Calculated properties

Mo1 N2 Nb1 (P4/mmm, #123) by PET-OMat-S (machine-learned potential) → bulk modulus B_0 304 GPa
Ga4S3Te3 (C2/m) by r2SCAN (remark: doubtful: it includes the strain energy of another functional's geometry) → formation enthalpy -0.37 eV/atom
BaPbZr2O6 (Pmm2), +3% biaxial strain in the (001) plane by PET-MAD-S 1.6 (machine-learned potential) → energy relative to the unstrained structure 22.36 meV per atom, average of the two in-plane principal stresses (tension taken as positive) 7.761 GPa
Li2 Nb1 O6 Ta1 (R3, #146) by mBJ → theoretical energy gap 5.06 eV
Co1 Mn1 (P-6m2, #187) by PBEsol (remark: doubtful) → density of states within about 0.2 eV of the Fermi energy 1.344 states/eV per atom, mean Fermi velocity ⟨v_F⟩ 3.062 10⁵ m/s
wurtzite InN, +3% biaxial strain in the (0001) plane by GFN1-xTB (tight binding) (remark: without LO-TO splitting) → highest Γ-point phonon frequency 413 1/cm [lab value: InN (F-43m): highest zone-centre phonon 457 cm⁻¹ (film, Raman scattering)]
FeNbS4 (P-6m2), +4.5% biaxial strain in the (0001) plane by vdW-DF2 → net magnetization 0.30 μB/atom
bcc In, +2% uniaxial strain along [111] by BLYP → density of states within about 0.2 eV of the Fermi energy 0.530 states/eV per atom, mean Fermi velocity ⟨v_F⟩ 12.10 10⁵ m/s, energy relative to the unstrained structure -0.940 meV per atom, uniaxial stress (tension positive) -0.145 GPa
I1 In1 (Pm-3m, #221) by PET-MAD-S 1.6 (machine-learned potential) → V/N 37.7 A^3/atom [lab value: I1 In1 (Cmcm): volume 37.20 Å³/atom (diffraction)]
Al2 Ga1 N3 (P3m1, #156) by PBE → V/N 11.0 A^3/atom
Al1 Ga2 P3 (P3m1, #156), +1.2% uniaxial strain along [1-100] by r2SCAN → theoretical energy gap 1.82 eV
GeSnO4 (Cmmm) by PBEsol (remark: without LO-TO splitting) → highest Γ-point phonon frequency 773 1/cm